Calculated properties

Compound; Space group; Case; measured; Method; Remark; Result
AsVSe4; P-6m2; -; -; DFT-LDA; -; net magnetization 0.1 Bohr magnetons per atom
Mg3CdZn2O6; Cm; -2% biaxial strain in the (001) plane; -; SevenNet-0 (machine-learned potential); -; "E_strained − E_unstrained 5.099 meV atom⁻¹; ⟨σ∥⟩ (tension positive) -3.161 GPa"
Nb2W5; C2/m; +1% uniaxial strain along [100]; -; GGA-PBEsol; -; "density of states N(E) averaged over approximately EF ± 0.2 eV 0.426 states/eV per atom; E_strained − E_unstrained 1.499 meV atom⁻¹; tension-positive uniaxial stress 3.026 GPa"
CrMoGe2S2; P2/m, no. 10; under biaxial strain of +3% in the (001) plane, other dimensions fixed; -; GGA-PBEsol; -; "density of states N(E) averaged over approximately EF ± 0.4 eV 0.626 states/eV per atom; largest local spin magnetic moment μ_spin 1.547 μB; E_strained − E_unstrained 19.59 meV atom⁻¹; ⟨σ∥⟩ (tension positive) 5.730 GPa"
Sr2MgTeO6; P4/mmm, no. 123; -; -; DFT-LDA; -; enthalpy of formation -2.5 eV atom⁻¹
BiTaF8; Cmmm; at 1.5 GPa; -; DFT-LDA; doubtful; hole effective mass mh* harmonically averaged over directions 1.194 m_e
ZnMgSSe; P3m1, no. 156; (0001) biaxial strain, ε = +3%; -; GGA-PBE; -; "hole effective mass mh* harmonically averaged over directions 0.426 m_e; E_strained − E_unstrained 11.90 meV atom⁻¹; ⟨σ∥⟩ (tension positive) 2.678 GPa"
SnS2; -; freestanding sheet, uniaxial strain εxx = +0.8%, x ∥ shortest lattice vector; -; HSE06@PBE; -; calculated direct gap Eg,dir 2.618 eV
GeSe; Cmcm; -; GeSe (Pnma): density 5.6 g/cm³; rev-vdW-DF2; -; "volumetric mass density 5.481 g/cc; avg. NN distance rNN 2.531 Å; lattice parameter along the a axis 4.020 Å; cell length b 11.28 Å; c-axis length 4.051 Å; mean bond length between the Ge site and its 5 nearest neighbours 2.789 Å"
half-Heusler FeTaSb; -; -; -; MACE-MPA-0 (machine-learned potential); -; compression modulus 226 GPa
TiTaAl2; P3m1; +1.2% biaxial strain in the (0001) plane; -; EAM (force field); doubtful: it relaxed to a cell whose proportions differ from the given one's by over 8%; mean atomic volume 18 Å3/atom
Co2Pt2SiGe; P3m1; -; -; GGA-PBEsol; -; "density of states N(E) averaged over approximately EF ± 0.2 eV 0.677 states/eV per atom; spin polarisation of the electronic states near the Fermi level -36.40 %; largest local spin magnetic moment μ_spin 0.764 μB"
GeBi4Te7; P-3m1; +3% biaxial strain in the (0001) plane; unstrained GeBi4Te7 (P-3m1): band gap 0.22 eV (0 K, intrinsic conductivity against temperature); GW (G0W0 from PBE); doubtful: the step to a band edge, which was taken from another method's bands, may not hold here; calculated direct gap Eg,dir 0.452 eV
SnSiO4; Pc, no. 7; under biaxial strain of +4.5% in the (001) plane, other dimensions fixed; -; PET-OMAD-S (machine-learned potential); -; "E_strained − E_unstrained 7.349 meV atom⁻¹; ⟨σ∥⟩ (tension positive) 1.519 GPa"
AlGaN2; P3m1, no. 156; -; -; GGA-PBE; -; static dielectric constant κ 10
InCl3; P-3m1, no. 164; at 12 GPa; -; HSE06@PBE; -; calculated direct gap Eg,dir 2.596 eV
AlN; Fm-3m; -; "AlN (P63mc): Poisson's ratio 0.26, transverse speed of sound 6.4 km/s (from the single-crystal elastic constants), Debye temperature 950 K; AlN (wurtzite, P63mc): longitudinal speed of sound 11354 m/s"; GGA-PBE; -; "Poisson's ratio (Voigt–Reuss–Hill average) 0.156; isotropic aggregate VP 11.55 km/s; polycrystalline transverse sound velocity 7.372 km/s; Debye temperature from elastic wave velocities 1186 K"
La3Si2; P4/mbm, no. 127; (001) biaxial strain, ε = -2.4%; -; SCAN; -; density of states N(E) averaged over approximately EF ± 0.2 eV 0.970 states/eV per atom
Al4CuPt; P4/mmm, no. 123; -; -; PET-MAD-S 1.6 (machine-learned potential); -; enthalpy of formation -0.4 eV atom⁻¹
layered CoLiO2; -; (11-20) biaxial strain, ε = -0.5%; -; PET-MAD-S 1.6 (machine-learned potential); -; min. optical phonon freq. at Γ (imag. as negative) 233.2 cm⁻¹
cubic antiperovskite Na3OCl; -; (001) biaxial strain, ε = -1%; -; DFT-LDA; without LO-TO splitting; highest-frequency Γ mode without LO–TO splitting 473 cm⁻¹
TaYO4; P21, no. 4; (001) biaxial strain, ε = +1%; unstrained TaYO4 (C2/c): band gap 5.0 eV (transmittance); revPBE; -; calculated direct gap Eg,dir 3.250 eV
CrSbO4; Cmcm, no. 63; -; -; r2SCAN meta-GGA; not the ground state; largest local spin magnetic moment μ_spin 2.836 μB
CrWTe4; P-6m2, no. 187; (0001) biaxial strain, ε = +2.4%; -; rev-vdW-DF2; -; net magnetization 0.4 Bohr magnetons per atom
AuCsSe; Cmcm, no. 63; (001) biaxial strain, ε = +1.5%; -; PBE0@PBE; -; calculated direct gap Eg,dir 3.486 eV
GaLiS2; P21, no. 4; +3.6% [100] uniaxial strain; unstrained GaLiS2 (Pna21): volume 19.90 Å³/atom (diffraction); GGA-PBEsol; -; mean atomic volume 21 Å3/atom
BC2N; P2221, no. 17; (010) biaxial strain, ε = -1.6%; -; GGA-PBEsol; -; mean atomic volume 6 Å3/atom
dhcp Pd; -; -; "Pd (Fm-3m): longitudinal speed of sound 4.57 km/s (ultrasonic); Pd (fcc, Fm-3m): Poisson's ratio 0.39, transverse speed of sound 1900 m/s; Pd (phase not stated): Debye temperature 275 K (calorimetric, from heat capacity near T = half theta)"; MACE-MPA-0 (machine-learned potential); -; "elastic stiffness c44 40.18 GPa; Poisson's ratio (Voigt–Reuss–Hill average) 0.353; isotropic aggregate VP 4.231 km/s; polycrystalline transverse sound velocity 2.017 km/s; Debye temperature from elastic wave velocities 270.6 K"
Zr2La2O7; Fd-3m, no. 227; +3% [001] uniaxial strain; -; r2SCAN meta-GGA; -; electron effective mass m* 1.02 m_e
PtCu; Amm2; -; -; DFT-LDA; -; enthalpy of formation 0.1 eV atom⁻¹
NbScMg2O6; Pmm2, no. 25; -; -; GGA-PBEsol; -; electron effective mass m* 0.48 m_e
orthorhombic GeS; -; -; -; DFT-LDA; -; "G_VRH 33.02 GPa; E_VRH 79.77 GPa; Poisson's ratio (Voigt–Reuss–Hill average) 0.208"